First-principles data

We ran HSE06 on sulvanite-type Cu3TaS4 in P-43m and found that its calculated band gap is 3.0 eV. In experiments on it, the optical gap is 2.7 eV (at an unstated temperature, by optical absorption).